Simulation summary

CsCl-type RuTa / GGA-PBE / average volume per atom 15.9 Å3/atom; vs observed: volume = 16.19 Å³/atom (diffraction)
TaHfC2 (R-3m, #166), (0001) in-plane biaxial strain of -1% / MACE-MPA-0 (machine-learned potential) / average volume per atom 11.6 Å3/atom
In3Sc2YN6 (Cm, #8), (001) in-plane biaxial strain of -1.2% / MACE-MPA-0 (machine-learned potential) / average volume per atom 12.7 Å3/atom
HfMoN2 (P-3m1), P-3m1 order with 25% unlike pairs / PET-OMat-S (machine-learned potential) / average volume per atom 11.0 Å3/atom